DFT results

[r2SCAN meta-GGA] YHf2Zr3N6 (space group C2/m): bulk modulus = 250 GPa
[r2SCAN meta-GGA] Ru2Al3 (space group I4/mmm, No. 139): bulk modulus = 195 GPa
[r2SCAN meta-GGA] Al3O3N (space group Pnma, No. 62): bulk modulus = 235 GPa
[r2SCAN meta-GGA] YScMg6 (space group P-6m2, No. 187): bulk modulus = 44 GPa
[r2SCAN meta-GGA] La8Zn2Ga (space group C2/m, No. 12): bulk modulus = 35 GPa
[r2SCAN meta-GGA] Ni3MnSe4 (space group P-43m, No. 215): bulk modulus = 40 GPa
[r2SCAN meta-GGA] BaMgAu2Ga (space group I-4m2, No. 119): bulk modulus = 56 GPa
[r2SCAN meta-GGA] γ-MgH2 (space group Pbcn, No. 60): bulk modulus = 51 GPa; vs expt.: bulk modulus 44 GPa (295 K)